Relaxed structures from a DFT study of Co on Ge's site in GeO2 (P42/mnm)

They can include metastable forms and reference structures, such as a clean host or a free molecule. Learned potentials proposed many of the starting structures, and made any amorphous part.

A periodic cell (CoGe31O64, charge +1), relaxed in DD-RSH-CAM with forces of up to 0.12 eV/Å left:
96
Lattice="0 8.8233 -5.7402 8.8233 0 -5.7402 -8.8233 0 -5.7402" pbc="T T T"
Co -0.003 8.82 -17.214
O 0.855 7.962 -15.759
Ge -0.004 8.821 -14.357
Ge -0.003 4.408 -14.344
O 1.351 5.761 -14.342
O -1.358 7.465 -14.346
O 3.056 7.465 -14.343
Ge -4.415 8.82 -14.344
Ge 4.408 8.82 -14.343
O 0.851 3.565 -12.908
O -0.856 5.258 -12.908
Ge -2.212 6.612 -12.912
Ge 2.199 6.619 -12.907
O -3.565 7.968 -12.908
O 0.846 7.971 -12.909
O 5.253 7.966 -12.908
O 1.358 1.358 -11.474
O -1.357 3.055 -11.474
O 3.057 3.057 -11.474
Ge -4.415 4.409 -11.473
Ge 0 4.413 -11.473
Ge 4.408 4.408 -11.474
O -3.061 5.763 -11.474
O 1.348 5.767 -11.474
O 5.76 5.76 -11.473
O -5.768 7.467 -11.473
O -1.363 7.46 -11.474
O 3.05 7.469 -11.474
O 7.459 7.459 -11.473
Ge -0.003 8.82 -11.473
Ge 4.404 8.817 -11.474
O -0.861 0.855 -10.019
Ge -2.198 2.191 -10.038
Ge 2.198 2.199 -10.046
O -3.56 3.554 -10.038
O 0.851 3.564 -10.039
O 5.26 3.556 -10.038
O -5.27 5.263 -10.038
O -0.855 5.259 -10.039
O 3.556 5.26 -10.039
Ge -6.632 6.625 -10.038
Ge -2.211 6.611 -10.035
Ge 2.199 6.618 -10.04
Ge 6.618 6.619 -10.046
O -3.565 7.968 -10.038
O 0.846 7.971 -10.038
O 5.253 7.966 -10.039
O -3.063 1.352 -8.602
O 1.353 1.352 -8.606
O 5.761 1.353 -8.605
O -5.769 3.054 -8.599
O -1.359 3.057 -8.602
O 3.053 3.054 -8.608
O 7.465 3.056 -8.604
Ge -4.414 4.409 -8.602
Ge -0.003 4.409 -8.603
Ge 4.408 4.409 -8.605
O -3.06 5.763 -8.599
O 1.353 5.761 -8.605
O 5.763 5.764 -8.608
O -1.359 7.465 -8.601
O 3.056 7.464 -8.605
Ge -0.003 8.819 -8.59
O -0.852 0.846 -7.169
O 3.559 0.85 -7.168
O -5.259 0.851 -7.168
Ge -6.625 2.198 -7.161
Ge -2.205 2.199 -7.167
Ge 2.205 2.206 -7.172
Ge 6.624 2.192 -7.168
O -3.563 3.556 -7.168
O 0.849 3.558 -7.168
O 5.263 3.554 -7.168
O -5.267 5.261 -7.169
O -0.857 5.253 -7.168
O 3.554 5.263 -7.168
Ge -2.204 6.618 -7.161
Ge 2.192 6.625 -7.168
O 0.854 7.962 -7.188
Ge -4.411 0 -5.733
O -3.057 1.348 -5.733
O 1.357 1.357 -5.733
O 5.761 1.35 -5.733
O -1.354 3.05 -5.733
O 3.054 3.054 -5.733
Ge -0.007 4.404 -5.733
O 1.35 5.761 -5.732
O -0.853 0.846 -4.297
O 3.558 0.849 -4.299
O -5.259 0.852 -4.298
Ge -2.205 2.199 -4.3
Ge 2.206 2.205 -4.294
O 0.85 3.559 -4.298
O -0.858 5.253 -4.298
O 1.352 1.352 -2.861
O -0.862 0.855 -1.447

A periodic cell (CoGe31O64, charge +1, net moment 6 μB), relaxed in DD-RSH-CAM:
96
Lattice="0 8.8233 -5.7402 8.8233 0 -5.7402 -8.8233 0 -5.7402" pbc="T T T"
Co -0.003 8.82 -17.214
O 0.862 7.955 -15.704
Ge -0.003 4.409 -14.344
O 1.36 5.75 -14.329
O -1.354 7.483 -14.35
O 3.067 7.457 -14.329
Ge 0.08 8.737 -14.264
Ge -4.415 8.82 -14.343
Ge 4.408 8.82 -14.343
O 0.837 3.551 -12.904
O -0.852 5.261 -12.905
Ge -2.209 6.612 -12.907
Ge 2.223 6.593 -12.895
O 0.878 7.939 -12.856
O -3.563 7.97 -12.912
O 5.266 7.98 -12.904
O 1.352 1.353 -11.473
O -1.355 3.038 -11.456
O 3.059 3.059 -11.473
Ge -4.415 4.409 -11.473
Ge 0.001 4.412 -11.468
Ge 4.408 4.409 -11.473
O -3.064 5.759 -11.473
O 1.359 5.756 -11.459
O 5.758 5.758 -11.473
O -5.785 7.468 -11.491
O -1.361 7.462 -11.473
O 3.061 7.457 -11.459
O 7.464 7.465 -11.473
Ge -0.003 8.82 -11.473
Ge 4.405 8.816 -11.468
Ge 2.219 2.201 -10.042
Ge -2.318 2.312 -10.036
O 0.844 3.546 -10.035
O -3.597 3.591 -10.03
O 5.263 3.554 -10.05
O -5.277 5.27 -10.043
O -0.854 5.26 -10.035
O 3.567 5.25 -10.028
Ge -6.635 6.629 -10.025
Ge -2.212 6.615 -10.04
Ge 2.202 6.615 -10.033
Ge 6.616 6.598 -10.042
O -3.563 7.971 -10.042
O 0.829 7.988 -10.039
O 5.271 7.973 -10.035
O -0.904 0.898 -9.925
O 1.335 1.348 -8.61
O -3.067 1.364 -8.612
O 5.75 1.361 -8.618
O 3.059 3.042 -8.604
O -5.781 3.059 -8.603
O -1.371 3.061 -8.612
O 7.457 3.067 -8.618
Ge -4.444 4.437 -8.589
Ge -0.003 4.409 -8.603
Ge 4.437 4.38 -8.618
O -3.065 5.775 -8.603
O 1.365 5.756 -8.595
O 5.775 5.758 -8.603
O -1.341 7.469 -8.597
O 3.06 7.453 -8.595
O 0.898 7.919 -7.282
O -5.277 0.844 -7.172
O -0.835 0.829 -7.168
O 3.556 0.846 -7.165
Ge -6.622 2.219 -7.165
Ge -2.209 2.203 -7.173
Ge 2.205 2.202 -7.167
Ge 6.629 2.188 -7.181
O 5.27 3.547 -7.163
O -3.573 3.567 -7.178
O 0.847 3.557 -7.172
O 3.591 5.226 -7.177
O -5.269 5.263 -7.157
O -0.85 5.271 -7.172
Ge 2.312 6.505 -7.171
Ge -2.225 6.616 -7.165
O 1.349 5.779 -5.751
Ge -4.412 0.001 -5.738
O 5.779 1.349 -5.715
O -3.067 1.36 -5.748
O 1.355 1.355 -5.733
O -1.366 3.061 -5.748
O 3.058 3.058 -5.733
Ge -0.008 4.405 -5.738
O -0.885 0.878 -4.35
O -5.273 0.838 -4.303
O 3.557 0.847 -4.294
Ge -2.23 2.224 -4.311
Ge 2.202 2.205 -4.3
O 0.846 3.556 -4.302
O -0.844 5.266 -4.303
Ge -0.086 0.08 -2.943
O 1.348 1.334 -2.857
O -0.868 0.862 -1.503

A periodic cell (CoGe31O64, net moment 1 μB), relaxed in DD-RSH-CAM with forces of up to 0.14 eV/Å left:
96
Lattice="0 8.8233 -5.7402 8.8233 0 -5.7402 -8.8233 0 -5.7402" pbc="T T T"
O 0.843 7.98 -15.782
O 1.352 5.77 -14.351
O 3.053 7.471 -14.351
O -1.356 7.468 -14.347
O 0.848 3.559 -12.917
O -0.852 5.262 -12.917
Ge -2.208 6.617 -12.914
Ge 2.202 6.621 -12.916
O -3.564 7.973 -12.916
O 0.851 7.973 -12.915
O 5.264 7.976 -12.917
O -1.359 3.056 -11.482
Ge -0.002 4.41 -11.482
O -3.059 5.766 -11.482
O 1.355 5.766 -11.481
O -5.77 7.466 -11.482
O -1.356 7.469 -11.482
O 3.057 7.47 -11.482
O 5.26 3.563 -10.05
O 3.562 5.262 -10.05
O -0.844 0.845 -10.042
Ge -2.202 2.202 -10.047
Ge 2.195 2.197 -10.044
O -3.561 3.561 -10.046
O 0.847 3.559 -10.046
O -5.264 5.264 -10.047
O -0.852 5.261 -10.047
Ge -6.622 6.623 -10.047
Ge -2.208 6.617 -10.05
Ge 2.203 6.621 -10.047
Ge 6.627 6.629 -10.043
O -3.564 7.973 -10.047
O 0.851 7.973 -10.049
O 5.265 7.976 -10.046
Ge -0.001 0.001 -8.613
O -3.054 1.354 -8.61
O 1.356 1.357 -8.607
O -5.769 3.056 -8.611
O -1.354 3.055 -8.61
O 3.054 3.056 -8.613
Ge -4.412 4.413 -8.614
Ge -0.001 4.412 -8.612
Ge 4.411 4.413 -8.61
O -3.055 5.769 -8.611
O 1.352 5.769 -8.613
O 5.768 5.77 -8.612
O -1.356 7.469 -8.617
O 3.054 7.472 -8.612
O -5.265 0.85 -7.177
O -0.852 0.853 -7.175
O 3.562 0.852 -7.177
Ge -6.628 2.196 -7.18
Ge -2.204 2.204 -7.175
Ge 2.207 2.208 -7.174
Ge 6.621 2.202 -7.177
O -3.563 3.563 -7.173
O 0.85 3.564 -7.176
O 5.263 3.561 -7.177
O -5.261 5.262 -7.173
O -0.849 5.266 -7.177
O 3.559 5.264 -7.177
Ge -2.196 6.629 -7.18
Ge 2.201 6.623 -7.177
O 0.843 7.98 -7.181
Ge -4.415 0 -5.742
Ge 0 0.001 -5.741
Ge 4.414 0.002 -5.742
O -7.491 1.334 -5.742
O -3.059 1.356 -5.741
O 1.356 1.357 -5.742
O 5.768 1.359 -5.742
O -5.784 3.041 -5.742
O -1.356 3.059 -5.741
O 3.057 3.059 -5.741
Ge -4.412 4.413 -5.742
Ge 0 4.416 -5.742
Ge 4.411 4.413 -5.742
O -3.04 5.784 -5.742
O 1.358 5.77 -5.742
O -1.334 7.491 -5.742
O -5.266 0.85 -4.306
O -0.852 0.853 -4.309
O 3.563 0.853 -4.307
Ge -2.204 2.204 -4.306
Ge 2.206 2.208 -4.309
O 0.851 3.564 -4.307
O -0.849 5.267 -4.306
Ge -4.412 0.001 -2.872
Ge -0.001 0.001 -2.87
Ge 4.411 0.001 -2.872
O -3.055 1.353 -2.872
O 1.355 1.357 -2.876
O -1.353 3.056 -2.872
Ge 0 4.413 -2.871
O -0.845 0.845 -1.442
Co -0.001 0.001 -0.002

A periodic cell (CoGe31O64, charge -2, net moment 3 μB), relaxed in DD-RSH-CAM with forces of up to 0.14 eV/Å left:
96
Lattice="0 8.8233 -5.7402 8.8233 0 -5.7402 -8.8233 0 -5.7402" pbc="T T T"
O 0.896 7.928 -15.645
O -1.373 7.451 -14.342
O 0.844 3.568 -12.92
O -0.857 5.261 -12.912
Ge -2.208 6.616 -12.922
Ge 2.206 6.618 -12.912
O -3.564 7.968 -12.912
O 0.851 7.973 -12.897
O 5.256 7.98 -12.92
O -1.35 3.05 -11.481
Ge -0.009 4.399 -11.481
O -3.058 5.767 -11.482
O 1.356 5.76 -11.482
O -5.775 7.475 -11.482
O -1.363 7.462 -11.482
O 3.064 7.468 -11.482
Ge -4.426 8.816 -11.482
Ge 2.212 2.214 -10.057
O -0.857 5.261 -10.051
Ge 2.206 6.618 -10.051
Ge 6.61 6.612 -10.057
O -3.564 7.968 -10.051
O 0.851 7.973 -10.067
Ge -2.171 2.171 -10.028
O -3.558 3.558 -10.049
O 0.844 3.567 -10.043
O 5.263 3.561 -10.041
O -5.267 5.267 -10.049
O 3.559 5.265 -10.042
Ge -2.209 6.616 -10.041
Ge -6.654 6.654 -10.03
O 5.256 7.98 -10.043
O -0.897 0.897 -9.906
Ge -0.001 0.002 -8.627
O -3.093 1.374 -8.589
O 1.372 1.373 -8.601
O 5.732 1.375 -8.634
O -5.76 3.065 -8.611
O -1.374 3.094 -8.589
O 3.064 3.065 -8.613
O 7.449 3.091 -8.634
Ge -4.412 4.412 -8.616
Ge 0 4.413 -8.612
Ge 4.411 4.413 -8.607
O -7.451 5.733 -8.589
O 1.373 5.732 -8.634
O -3.065 5.761 -8.61
O 5.759 5.76 -8.613
O -5.733 7.451 -8.589
O -1.374 7.452 -8.622
O 3.091 7.451 -8.634
O 0.896 7.928 -7.317
O -5.258 0.846 -7.18
O -0.852 0.852 -7.156
O 3.563 0.857 -7.172
Ge -6.611 2.214 -7.166
Ge -2.207 2.207 -7.174
Ge 2.207 2.209 -7.182
Ge 6.652 2.171 -7.193
O -3.56 3.561 -7.181
O 0.856 3.564 -7.172
O 5.266 3.558 -7.175
O -5.264 5.265 -7.183
O -0.845 5.258 -7.18
O 3.557 5.267 -7.174
Ge -2.213 6.611 -7.166
Ge 2.17 6.654 -7.194
Ge -0.001 0.001 -5.742
Ge 4.425 0.009 -5.741
O -7.389 1.436 -5.742
O -3.065 1.357 -5.742
O 1.362 1.363 -5.742
O 5.773 1.35 -5.741
O -5.727 3.098 -5.741
O -1.357 3.065 -5.743
O 3.057 3.058 -5.742
Ge -4.412 4.413 -5.742
Ge 0.008 4.427 -5.742
Ge 4.411 4.413 -5.741
O -3.098 5.727 -5.741
O 1.349 5.775 -5.741
O -1.435 7.39 -5.742
O -5.257 0.846 -4.304
O -0.852 0.852 -4.326
O 3.562 0.857 -4.311
Ge -2.207 2.208 -4.312
Ge 2.207 2.209 -4.302
O 0.855 3.564 -4.311
O -0.845 5.257 -4.304
Ge -4.412 0.001 -2.871
Ge 0 0 -2.857
Ge 4.411 0.001 -2.871
O 1.371 1.374 -2.882
Ge -0.001 4.412 -2.872
O -0.897 0.897 -1.579
Co 0 0.001 -0.002

A periodic cell (CoGe31O64, charge +1, net moment 6 μB), relaxed in HSE06 with forces of up to 0.18 eV/Å left:
96
Lattice="0 8.8233 -5.7402 8.8233 0 -5.7402 -8.8233 0 -5.7402" pbc="T T T"
Co -0.003 8.82 -17.214
O 0.865 7.952 -15.711
Ge -0.003 4.409 -14.343
O 1.357 5.746 -14.329
O -1.354 7.484 -14.349
O 3.071 7.46 -14.329
Ge -4.415 8.82 -14.344
Ge 0.065 8.753 -14.286
Ge 4.408 8.82 -14.344
O 0.842 3.548 -12.904
O -0.857 5.264 -12.905
Ge -2.209 6.613 -12.905
Ge 2.219 6.598 -12.896
O 0.874 7.943 -12.871
O -3.563 7.965 -12.912
O 5.269 7.975 -12.904
O 1.353 1.353 -11.473
O -1.352 3.043 -11.459
O 3.062 3.063 -11.473
Ge -4.415 4.409 -11.473
Ge 0 4.41 -11.469
Ge 4.408 4.409 -11.473
O -3.069 5.755 -11.473
O 1.355 5.753 -11.46
O 5.755 5.755 -11.473
O -5.78 7.471 -11.488
O -1.358 7.466 -11.473
O 3.064 7.462 -11.46
O 7.464 7.464 -11.473
Ge -0.003 8.82 -11.473
Ge 4.407 8.817 -11.469
Ge 2.218 2.202 -10.039
Ge -2.297 2.291 -10.036
O 0.85 3.546 -10.036
O -3.587 3.58 -10.029
O 5.267 3.55 -10.049
O -5.279 5.273 -10.044
O -0.858 5.261 -10.035
O 3.561 5.256 -10.028
Ge -6.636 6.63 -10.026
Ge -2.21 6.614 -10.041
Ge 2.197 6.62 -10.035
Ge 6.615 6.599 -10.039
O -3.559 7.967 -10.041
O 0.831 7.986 -10.04
O 5.271 7.966 -10.036
O -0.902 0.895 -9.938
O 1.333 1.348 -8.609
O -3.07 1.359 -8.608
O 5.746 1.357 -8.618
O 3.063 3.049 -8.602
O -5.775 3.062 -8.605
O -1.366 3.064 -8.609
O 7.46 3.071 -8.618
Ge -4.443 4.436 -8.591
Ge -0.003 4.409 -8.603
Ge 4.436 4.381 -8.616
O -3.069 5.769 -8.605
O 1.36 5.753 -8.598
O 5.769 5.755 -8.601
O -1.34 7.469 -8.598
O 3.064 7.458 -8.598
O 0.895 7.922 -7.269
O -0.837 0.831 -7.167
O -5.277 0.851 -7.171
O 3.553 0.85 -7.165
Ge -6.621 2.218 -7.167
Ge -2.203 2.197 -7.171
Ge 2.204 2.203 -7.165
Ge 6.63 2.187 -7.18
O 5.273 3.544 -7.162
O -3.568 3.561 -7.179
O 0.852 3.556 -7.171
O 3.58 5.237 -7.177
O -5.273 5.267 -7.157
O -0.857 5.271 -7.171
Ge 2.291 6.526 -7.171
Ge -2.225 6.615 -7.167
Ge -4.413 0.001 -5.737
O 5.774 1.346 -5.718
O -3.071 1.355 -5.746
O 1.351 1.351 -5.733
O -1.361 3.064 -5.746
O 3.062 3.062 -5.733
Ge -0.007 4.407 -5.738
O 1.346 5.774 -5.748
O -5.276 0.843 -4.302
O -0.88 0.874 -4.336
O 3.556 0.852 -4.295
Ge -2.225 2.219 -4.311
Ge 2.203 2.204 -4.301
O 0.85 3.553 -4.301
O -0.849 5.269 -4.302
Ge -0.071 0.065 -2.92
O 1.348 1.333 -2.858
O -0.872 0.865 -1.496

A periodic cell (CoGe31O64, charge +1, net moment 2 μB), relaxed in HSE06 with forces of up to 0.23 eV/Å left:
96
Lattice="0 8.8233 -5.7402 8.8233 0 -5.7402 -8.8233 0 -5.7402" pbc="T T T"
O 0.832 7.985 -15.791
O 1.345 5.768 -14.351
O 3.05 7.472 -14.351
Ge -0.003 4.408 -14.345
O -1.357 7.468 -14.337
Ge -0.005 8.822 -14.347
Ge 4.409 8.82 -14.345
O 0.85 3.547 -12.906
O -0.853 5.258 -12.909
Ge -2.207 6.607 -12.907
Ge 2.197 6.62 -12.909
O -3.567 7.963 -12.908
O 0.85 7.967 -12.915
O 5.27 7.967 -12.906
Co -0.016 0.01 -11.451
O 1.31 1.304 -11.47
O 3.031 3.037 -11.471
O -1.354 3.058 -11.471
Ge -4.39 4.383 -11.462
Ge -0.003 4.409 -11.471
Ge 4.398 4.419 -11.476
O -3.059 5.75 -11.473
O 1.344 5.767 -11.469
O 5.78 5.786 -11.471
O -5.775 7.467 -11.489
O -1.356 7.467 -11.474
O 3.05 7.472 -11.469
O 7.513 7.507 -11.47
Ge -0.001 8.818 -11.491
Ge 4.408 8.82 -11.471
O 5.261 3.557 -10.055
O -0.851 0.845 -10.04
Ge -2.215 2.209 -10.046
Ge 2.194 2.193 -10.025
O -3.557 3.55 -10.024
O 0.851 3.552 -10.034
O -5.264 5.258 -10.046
O -0.853 5.265 -10.033
O 3.554 5.263 -10.035
Ge -6.623 6.616 -10.044
Ge -2.207 6.61 -10.044
Ge 2.191 6.626 -10.037
Ge 6.624 6.622 -10.025
O -3.557 7.966 -10.039
O 0.833 7.984 -10.032
O 5.265 7.966 -10.034
Ge -4.409 0.004 -8.6
O -3.055 1.346 -8.604
O 1.349 1.351 -8.597
O -1.353 3.049 -8.604
O -5.776 3.05 -8.604
O 3.064 3.054 -8.604
Ge -4.422 4.416 -8.6
Ge -0.011 4.403 -8.6
Ge 4.429 4.388 -8.615
O -3.057 5.769 -8.604
O 1.343 5.78 -8.583
O 5.763 5.753 -8.604
O -1.33 7.477 -8.59
O 3.037 7.475 -8.583
O 3.558 0.847 -7.169
O -5.278 0.852 -7.167
O -0.859 0.853 -7.173
Ge -6.627 2.205 -7.17
Ge -2.21 2.204 -7.169
Ge 2.21 2.201 -7.167
Ge 6.614 2.203 -7.162
O 5.273 3.544 -7.172
O -3.572 3.565 -7.165
O 0.854 3.561 -7.168
O 3.588 5.229 -7.168
O -5.275 5.269 -7.166
O -0.858 5.272 -7.167
Ge 2.302 6.515 -7.165
Ge -2.211 6.621 -7.17
O 0.846 7.971 -7.141
Ge -4.408 0.004 -5.735
O 1.35 1.35 -5.734
O 5.759 1.348 -5.731
O -3.071 1.356 -5.739
O -1.363 3.065 -5.739
O 3.066 3.053 -5.733
Ge -0.011 4.401 -5.735
O 1.349 5.769 -5.749
O -5.275 0.844 -4.303
O 3.552 0.847 -4.293
O -0.878 0.872 -4.332
Ge -2.223 2.217 -4.306
Ge 2.207 2.2 -4.304
O 0.852 3.551 -4.299
O -0.851 5.269 -4.303
Ge -0.068 0.061 -2.913
O -3.055 1.345 -2.865
O -1.351 3.048 -2.865
O 1.339 1.323 -2.85
O -0.849 0.843 -1.414

A periodic cell (CoGe31O64, charge -1, net moment 4 μB), relaxed in HSE06 with forces of up to 0.11 eV/Å left:
96
Lattice="0 8.8233 -5.7402 8.8233 0 -5.7402 -8.8233 0 -5.7402" pbc="T T T"
O 0.875 7.948 -15.71
O -1.363 7.463 -14.344
O 0.85 3.559 -12.918
O -0.857 5.264 -12.915
Ge -2.208 6.617 -12.918
Ge 2.206 6.618 -12.914
O -3.561 7.967 -12.914
O 0.853 7.97 -12.906
O 5.265 7.974 -12.918
O -1.347 3.053 -11.482
Ge -0.006 4.404 -11.482
O -3.061 5.764 -11.482
O 1.352 5.76 -11.482
O -5.772 7.478 -11.482
O -1.357 7.468 -11.482
O 3.064 7.472 -11.482
Ge -4.421 8.819 -11.482
Ge 2.206 2.208 -10.052
Ge 6.616 6.617 -10.052
O 0.853 7.971 -10.058
O -0.877 0.877 -9.97
Ge -2.182 2.183 -10.036
O -3.555 3.555 -10.048
O 0.85 3.559 -10.046
O 5.265 3.559 -10.045
O -5.27 5.27 -10.048
O -0.857 5.264 -10.049
O 3.558 5.266 -10.046
Ge -6.642 6.643 -10.036
Ge -2.208 6.617 -10.045
Ge 2.206 6.618 -10.05
O -3.561 7.968 -10.049
O 5.265 7.974 -10.046
Ge -0.001 0.001 -8.616
O -3.079 1.363 -8.598
O 1.361 1.363 -8.604
O 5.744 1.363 -8.625
O -5.761 3.064 -8.61
O -1.362 3.08 -8.598
O 3.062 3.064 -8.613
O 7.461 3.08 -8.625
Ge -4.412 4.413 -8.616
Ge 0 4.413 -8.612
Ge 4.411 4.413 -8.607
O -7.462 5.746 -8.598
O 1.361 5.746 -8.625
O -3.064 5.761 -8.61
O 5.76 5.761 -8.613
O -5.745 7.463 -8.598
O -1.363 7.463 -8.619
O 3.078 7.463 -8.625
O 0.875 7.948 -7.253
O -5.266 0.852 -7.178
O -0.854 0.855 -7.166
O 3.56 0.858 -7.174
Ge -6.617 2.208 -7.172
Ge -2.207 2.208 -7.174
Ge 2.207 2.208 -7.178
Ge 6.641 2.183 -7.187
O -3.559 3.559 -7.178
O 0.856 3.562 -7.174
O 5.268 3.555 -7.175
O -5.266 5.266 -7.178
O -0.851 5.266 -7.178
O 3.554 5.27 -7.175
Ge -2.208 6.617 -7.172
Ge 2.181 6.643 -7.188
Ge -0.001 0.001 -5.742
Ge 4.42 0.006 -5.742
O 5.771 1.348 -5.742
O -7.44 1.385 -5.742
O -3.065 1.354 -5.742
O 1.356 1.357 -5.742
O -5.748 3.077 -5.742
O -1.353 3.066 -5.742
O 3.06 3.062 -5.742
Ge -4.412 4.413 -5.742
Ge 0.005 4.421 -5.742
Ge 4.411 4.413 -5.742
O -3.077 5.748 -5.742
O 1.346 5.772 -5.742
O -1.384 7.441 -5.742
O -5.266 0.852 -4.306
O -0.854 0.855 -4.318
O 3.56 0.858 -4.309
Ge -2.207 2.208 -4.309
Ge 2.207 2.208 -4.305
O 0.856 3.562 -4.309
O -0.851 5.266 -4.306
Ge -4.412 0.001 -2.872
Ge -0.001 0.001 -2.867
Ge 4.411 0.001 -2.872
O 1.361 1.363 -2.879
Ge -0.001 4.413 -2.872
O -0.877 0.877 -1.513
Co -0.001 0.001 -0.002

A periodic cell (CoGe31O64, charge -1), relaxed in HSE06 with forces of up to 0.16 eV/Å left:
96
Lattice="0 8.8233 -5.7402 8.8233 0 -5.7402 -8.8233 0 -5.7402" pbc="T T T"
O 0.855 7.969 -15.769
O 1.352 5.759 -14.345
O -1.357 7.468 -14.345
O 3.064 7.472 -14.345
O 0.85 3.562 -12.917
O -0.857 5.265 -12.916
Ge -2.208 6.617 -12.92
Ge 2.205 6.619 -12.916
O -3.56 7.968 -12.916
O 0.854 7.97 -12.914
O 5.262 7.974 -12.917
O -1.355 3.061 -11.482
Ge -0.007 4.406 -11.482
O -3.06 5.765 -11.482
O 1.349 5.762 -11.482
O -5.764 7.47 -11.482
O -1.355 7.47 -11.482
O 3.062 7.474 -11.482
Ge -4.419 8.818 -11.482
Ge 2.191 2.192 -10.055
Ge 6.631 6.633 -10.055
O -0.856 0.857 -10.028
Ge -2.178 2.178 -10.044
O -3.554 3.554 -10.047
O 0.85 3.562 -10.046
O 5.265 3.558 -10.048
O -5.271 5.271 -10.048
O -0.857 5.265 -10.047
O 3.557 5.267 -10.048
Ge -6.647 6.647 -10.044
Ge -2.208 6.617 -10.043
Ge 2.205 6.619 -10.048
O -3.56 7.968 -10.047
O 0.854 7.97 -10.049
O 5.262 7.974 -10.046
Ge -0.001 0.001 -8.634
O -3.066 1.354 -8.605
O 1.356 1.357 -8.605
O -5.764 3.061 -8.607
O -1.353 3.066 -8.605
O 3.059 3.061 -8.617
Ge -4.412 4.413 -8.616
Ge -0.001 4.413 -8.612
Ge 4.411 4.413 -8.607
O -3.06 5.765 -8.606
O 1.352 5.759 -8.618
O 5.763 5.765 -8.617
O -1.357 7.468 -8.618
O 3.064 7.472 -8.618
O -5.263 0.852 -7.177
O -0.855 0.856 -7.174
O 3.559 0.858 -7.176
Ge -6.633 2.192 -7.169
Ge -2.206 2.206 -7.176
Ge 2.206 2.208 -7.18
Ge 6.646 2.178 -7.179
O -3.558 3.558 -7.175
O 0.856 3.56 -7.176
O 5.269 3.554 -7.176
O -5.266 5.267 -7.175
O -0.851 5.264 -7.177
O 3.553 5.271 -7.176
Ge -2.192 6.633 -7.169
Ge 2.176 6.647 -7.179
O 0.855 7.969 -7.195
Ge -0.001 0.001 -5.742
Ge 4.418 0.008 -5.742
O -7.468 1.357 -5.742
O -3.063 1.351 -5.742
O 1.354 1.355 -5.742
O 5.763 1.355 -5.742
O -5.763 3.062 -5.742
O -1.351 3.064 -5.742
O 3.059 3.061 -5.742
Ge -4.412 4.413 -5.742
Ge 0.006 4.42 -5.742
Ge 4.411 4.413 -5.742
O -3.061 5.763 -5.742
O 1.353 5.764 -5.742
O -1.356 7.469 -5.742
O -5.263 0.852 -4.306
O -0.855 0.856 -4.309
O 3.559 0.857 -4.307
Ge -2.206 2.206 -4.308
Ge 2.207 2.208 -4.303
O 0.856 3.56 -4.307
O -0.851 5.264 -4.306
Ge -4.412 0.001 -2.871
Ge 4.411 0.001 -2.872
O -3.066 1.354 -2.878
O 1.356 1.357 -2.878
O -1.353 3.066 -2.878
Ge -0.001 4.413 -2.872
Ge -0.001 0.001 -2.849
O -0.856 0.857 -1.455
Co -0.001 0.001 -0.002

A periodic cell (CoGe31O64, charge +1, net moment 2 μB), relaxed in DD-RSH-CAM with forces of up to 0.19 eV/Å left:
96
Lattice="0 8.8233 -5.7402 8.8233 0 -5.7402 -8.8233 0 -5.7402" pbc="T T T"
O 0.866 7.949 -15.692
O -1.337 7.467 -14.349
O 0.846 3.552 -12.913
O -0.844 5.26 -12.912
Ge -2.199 6.602 -12.904
Ge 2.192 6.625 -12.911
O -3.56 7.962 -12.904
O 0.83 7.986 -12.907
O 5.262 7.972 -12.914
Co -0.121 0.118 -11.474
O -1.355 3.046 -11.473
O 3.052 3.067 -11.473
Ge -4.359 4.35 -11.473
Ge -0.005 4.401 -11.473
Ge 4.38 4.431 -11.474
O -3.051 5.738 -11.473
O 1.348 5.772 -11.473
O 5.75 5.762 -11.473
O -5.782 7.45 -11.474
O -1.359 7.462 -11.474
O 3.043 7.472 -11.474
Ge 0.002 8.817 -11.473
Ge 4.416 8.82 -11.473
O 5.246 3.57 -10.052
Ge -2.21 2.204 -10.022
Ge 2.203 2.208 -10.043
O -3.547 3.539 -10.024
O 0.846 3.552 -10.033
O -5.221 5.215 -10.043
O -0.844 5.26 -10.035
O 3.551 5.267 -10.029
Ge -6.506 6.501 -10.032
Ge -2.199 6.602 -10.042
Ge 2.192 6.625 -10.036
Ge 6.607 6.612 -10.047
O -3.56 7.962 -10.043
O 0.83 7.986 -10.039
O 5.263 7.971 -10.032
O -0.896 0.891 -9.933
Ge -4.406 0.004 -8.596
O 1.349 1.33 -8.609
O -3.081 1.368 -8.58
O 5.742 1.368 -8.627
O -5.769 3.045 -8.601
O 3.055 3.045 -8.605
O -1.375 3.076 -8.579
O 7.448 3.076 -8.628
Ge -4.395 4.393 -8.584
Ge -0.008 4.4 -8.598
Ge 4.428 4.393 -8.623
O -7.461 5.759 -8.62
O -3.05 5.761 -8.603
O 1.364 5.759 -8.587
O 5.773 5.761 -8.603
O -5.766 7.454 -8.618
O -1.338 7.468 -8.598
O 3.057 7.454 -8.588
Ge -0.084 0.075 -8.525
O 0.866 7.95 -7.255
O -5.277 0.836 -7.164
O 3.558 0.839 -7.173
Ge -6.62 2.208 -7.163
Ge -2.239 2.232 -7.156
Ge 2.215 2.193 -7.167
Ge 6.614 2.204 -7.185
O 5.277 3.539 -7.182
O -3.577 3.57 -7.155
O 0.854 3.551 -7.164
O 3.603 5.215 -7.164
O -5.273 5.267 -7.178
O -0.839 5.272 -7.165
Ge 2.318 6.5 -7.175
Ge -2.216 6.612 -7.16
O -0.883 0.879 -7.115
Ge -4.408 0.004 -5.733
O -7.455 1.343 -5.733
O 5.772 1.349 -5.733
O -3.084 1.37 -5.734
O 1.358 1.353 -5.733
O 3.076 3.045 -5.733
O -1.375 3.078 -5.734
Ge -0.01 4.4 -5.734
O 1.37 5.773 -5.733
O -1.353 7.452 -5.733
O -0.883 0.879 -4.351
O -5.277 0.836 -4.303
O 3.557 0.839 -4.293
Ge -2.239 2.232 -4.311
Ge 2.215 2.192 -4.299
O 0.855 3.552 -4.303
O -0.839 5.272 -4.302
Ge -4.405 0.004 -2.871
Ge -0.084 0.075 -2.941
O 1.349 1.33 -2.858
Ge -0.008 4.4 -2.869
O -0.897 0.891 -1.533
